DFT results

Within DFT-LDA, eta-TiNi3 in P63/mmc is found to have a single-crystal elastic constant C33 of 434 GPa, a single-crystal elastic constant C44 of 99.9 GPa and a single-crystal elastic constant C66 of 120 GPa.
When FeCO3 (R-3c) is measured, the C33 is 125 GPa (by Brillouin spectroscopy), the C44 is 41 GPa (by Brillouin spectroscopy) and the C66 is 59 GPa (give or take 3, by Brillouin spectroscopy). Within r²SCAN+D3, siderite (FeCO3) in R-3c (remark: D3 may have made this false) is found to have a single-crystal elastic constant C33 of 149 GPa, a single-crystal elastic constant C44 of 44.4 GPa and a single-crystal elastic constant C66 of 58.3 GPa.